HSEsol run on tetragonal CdSiBi2(110) surface [I-42d], slab thickness = 11.5 Å finished: calculated band gap Eg = 0.50 eV
HSE06@PBE run on ZrSSe, 2D slab finished: calculated band gap Eg = 1.57 eV
PBEsol0 run on Mg2ZnO3 [Immm], (001) surface, 9.1 Å film finished: calculated band gap Eg = 3.51 eV
vdW-DF-cx run on FeIrAl2 [Fm-3m], (110) surface, 8.3 Å film finished: calculated band gap Eg = 0.00 eV
r2SCAN+SOC run on L12 InAg3(111) surface, slab thickness = 7.3 Å finished: calculated band gap Eg = 0.00 eV
HSE06@PBE run on orthorhombic Cd3SeTe2(010) surface [Imm2], slab thickness = 6.7 Å finished: calculated band gap Eg = 2.19 eV
HSE06@PBE run on alpha-tin selenide, 2D slab, 3-layer finished: calculated band gap Eg = 1.20 eV; vs experimental value: SnSe (alpha phase, Pnma): band gap = 1.4 eV (few layers, film, 6 layers, 4.2 K, scanning tunneling spectroscopy)
PBE+D3 run on ε-Ag3Sn [Pmmn], (100) surface, 9.8 Å film finished: calculated band gap Eg = 0.00 eV; vs experimental value: bulk Ag3Sn (Pmmn): band gap = 0 eV (a metal, no gap)